DFT results

Na4H3F (P4/mmm); DFT-r2SCAN; volume: 13.2 Å³ per atom
Cd2SSe (P3m1); DFT-r2SCAN; volume: 27.2 Å³ per atom
FePd (R-3m); DFT-r2SCAN; volume: 13.8 Å³ per atom
cubic BaZrO3 (Pm-3m), started as Amm2; SevenNet-l3i5 (machine-learned potential); volume: 15.4 Å³ per atom [experimental value: volume 14.73 Å³/atom (diffraction)]
Sn3C2Ge (P3m1); DFT-PBE; volume: 20.4 Å³ per atom
Zn2SnGeO6 (R3, #146), under biaxial strain of -2.4% in the (0001) plane; rigid-ion Morse (force field); volume: 10.1 Å³ per atom
Ga5P3As2 (R3m, #160), -3% strain applied along the [1-100] axis; PET-OMat-S (machine-learned potential); volume: 21.6 Å³ per atom
InS (P6_3mc, #186); DFT-r2SCAN; volume: 27.6 Å³ per atom [experimental value: InS (Pnnm): volume 23.29 Å³/atom (diffraction)]
SiC (P-6m2, #187); DFT-r2SCAN; volume: 9.0 Å³ per atom [experimental value: SiC (R3m): volume 10.33 Å³/atom (diffraction)]
BaCaTi2O6 (P4mm, #99), under biaxial strain of +2% in the (001) plane; rigid-ion Morse (force field) (remark: doubtful); volume: 12.4 Å³ per atom
MgHfTiO5 (Amm2), -1.2% uniaxial strain along [001]; SevenNet-0 (machine-learned potential); volume: 12.6 Å³ per atom
NbTaP2 (P-6m2, #187), -3% strain applied along the [1-100] axis; DFT-r2SCAN; volume: 15.7 Å³ per atom
Mn2Fe3 (Fmmm, #69), -1.2% strain applied along the [010] axis; PET-OMat-S (machine-learned potential); volume: 11.2 Å³ per atom
InAlN2 (P3m1, #156), +1% strain applied along the [0001] axis; DFT-PBE; volume: 13.3 Å³ per atom
LiInO2 (P4/mmm, #123), under 10 GPa; rev-vdW-DF2; volume: 9.8 Å³ per atom
Ge9C (Cm); DFT-PBEsol; volume: 20.2 Å³ per atom
LaScF6 (P-3m1); WC; volume: 14.7 Å³ per atom
Ba3B2As4 (P2_12_12_1, #19); DFT-PBEsol; volume: 30.2 Å³ per atom
rock-salt GaN (Fm-3m, #225), +1.6% strain applied along the [111] axis; DFT-r2SCAN; volume: 9.5 Å³ per atom [experimental value: unstrained GaN (P63mc): volume 11.52 Å³/atom (diffraction)]
GdCo2Si2 (I4/mmm, #139), -1.2% strain applied along the [001] axis; MACE-MPA-0 (machine-learned potential); volume: 14.9 Å³ per atom
B2 TaMo; MS2; volume: 16.4 Å³ per atom
fcc Rh; AM05; volume: 13.5 Å³ per atom [experimental value: volume 13.75 Å³/atom (diffraction)]
Pb2TiAsO6 (Fm-3m, #225), under 4 GPa; DFT-PBEsol; volume: 11.9 Å³ per atom
bcc Fe (Im-3m, #229); EAM (force field); volume: 11.8 Å³ per atom [experimental value: volume 11.77 Å³/atom (300 K, diffraction)]
Co3NiSi4 (R3, #146); GFN1-xTB (tight binding); volume: 11.7 Å³ per atom
tetragonal ZrO2, under biaxial strain of -3.6% in the (001) plane; DFT (LDA); volume: 10.2 Å³ per atom [experimental value: unstrained ZrO2 (P42/nmc): volume 11.16 Å³/atom (diffraction)]
Sr2HfNbO6 (P4/mmm); DFT-PBEsol; volume: 13.4 Å³ per atom
Mo3SnS8 (P-6m2); rev-vdW-DF2; volume: 19.0 Å³ per atom
NbOS (Cmmm, #65); vdW-DF-C09; volume: 15.3 Å³ per atom
AuCu5Sn6 (C2/m, #12); DFT-PBE; volume: 20.1 Å³ per atom
MgCd2STe2 (Imm2, #44), under biaxial strain of +1% in the (100) plane; DFT-PBE; volume: 32.0 Å³ per atom
ZnCu2WO4 (P4/mmm); vdW-DF-C09; volume: 10.1 Å³ per atom